Within DFT-PBEsol, PbGe₂Cl₆ (C2/m) is found to have a theoretical direct band gap of 2.952 eV. Within hybrid DFT (HSE06), Sc₇GaN₈ (I4/mmm) (lattice fixed to that of Sc₇InN₈) is found to have a theoretical direct band gap of 1.220 eV. Within r²SCAN-L, MgCdHg₂Te₄ (P3m1) is found to have a theoretical direct band gap of 0.279 eV. Within DFT-PBEsol, Pb₆S₂SeTe₃ (C2/m) is found to have a theoretical direct band gap of 0.425 eV. Within GW (G0W0 from HSE06), CsRbHOCl (P1) is found to have a theoretical direct band gap of 6.116 eV. Within AM05, CsLi₂F₃ (I4/mmm) is found to have a theoretical direct band gap of 7.483 eV. Within DFT-PBEsol, Ba₂WO₅ (Pnma) ([001] axis strained by +3%, remaining dimensions unchanged) is found to have a theoretical direct band gap of 2.918 eV. In the lab, unstrained Ba2WO5 (Pnma) shows a band gap of 3.9 eV (powder, UV-vis diffuse reflectance). Mg₂PdO₄ (Cmmm) was studied in CAM-B3LYP, where its theoretical direct band gap equals 6.579 eV. CsRbTl2Hg2S4 (P2) (+1% biaxial strain in the (001) plane, other dimensions held) was studied in DFT-PBEsol, where its theoretical direct band gap equals 1.403 eV. Within hybrid DFT (HSE06), Cu₂HgSnSTe₂Se (Cm) (remark: doubtful) is found to have a theoretical direct band gap of 0.309 eV. Within rev-vdW-DF2, InAl₃N₄ (Pmm2) is found to have a theoretical direct band gap of 2.000 eV. CsScCdBr₆ (P312) (lattice fixed to that of CsScCdCl₆) was studied in GW (G0W0 from r²SCAN), where its theoretical direct band gap equals 5.812 eV. KNaOsO₄ (I4̄) was studied in DFT (r2SCAN), where its theoretical direct band gap equals 1.665 eV. Within SCAN, LiGeP (R3m) is found to have a theoretical direct band gap of 1.601 eV. Within DFT (r2SCAN), AgCuAl2O4 (P-6m2) (-3.6% biaxial strain in the (0001) plane, other dimensions held) is found to have a theoretical direct band gap of 2.386 eV. AgInI₄ (I4̄) (under 3 GPa pressure) was studied in hybrid DFT (HSE06), where its theoretical direct band gap equals 2.542 eV. Within DFT-PBEsol, ZnCN₂ (I4̄2d) (under 6 GPa pressure) is found to have a theoretical direct band gap of 3.688 eV. Within DFT (r2SCAN), BaSr₂Zn₃O₆ (C2) is found to have a theoretical direct band gap of 2.739 eV. SnGe₂SiSe₈ (P4̄) was studied in TASK, where its theoretical direct band gap equals 2.317 eV. Within hybrid DFT (HSE06), K₄GaBr₅ (I4) ((001) plane strained biaxially by +2%) is found to have a theoretical direct band gap of 4.430 eV. Mg₂Cd₂HgTe₅ (Imm2) was studied in ωB97X (remark: doubtful: the k-mesh, or the interpolation on it, may be too coarse), where its theoretical direct band gap equals 6.209 eV. Ga5AlN6 (P3m1) was studied in hybrid DFT (HSE06), where its theoretical direct band gap equals 3.269 eV. Within HISS, B₂PAs (I4̄2d) ([110] axis strained by -4.5%, remaining dimensions unchanged) is found to have a theoretical direct band gap of 1.776 eV. SnSi2 (I41/amd) was studied in HSE12s, where its theoretical direct band gap equals 0.550 eV.